Computed values

Formula, Space group, Case, Theory, Average volume per atom [A^3/atom], expt.
cubic diamond (C), -, (001) in-plane biaxial strain of +1%, PET-OMAD-S+D3(BJ) (machine-learned potential), 5.7, "unstrained C (Fd-3m): volume = 5.67 Å³/atom (303 K, diffraction)"
LiF, Fm-3m, +0.5% biaxial strain in the (111) plane, PBEsol+D3(BJ), 8.1, unstrained LiF (Fm-3m): volume = 8.17 Å³/atom (diffraction)
TiTaGe₂, Pmmm, -, GGA-PBEsol, 15.8, -
HfZrTi₂N₄, Cmmm, -, r²SCAN, 10.8, -